With LDA, we obtain for rock-salt PbTe (Fm-3m) a volume of 32.1 Å³ per atom. In the lab, it shows a volume of 33.36 Å³/atom (120 K, diffraction).
With PBE, we obtain for Ag₂Co₇Sn₂Bi (P3m1) a net magnetic moment of 0.62 μB per atom.
With PBEsol, we obtain for VTaTiC3 (P3m1) a density of states at the Fermi level of 0.331 states/eV per atom.
With PET-OMat-S (machine-learned potential), we obtain for TaWCo₆ (P6̄m2) a lowest optical phonon at the zone centre (negative if imaginary) of 98.66 cm⁻¹.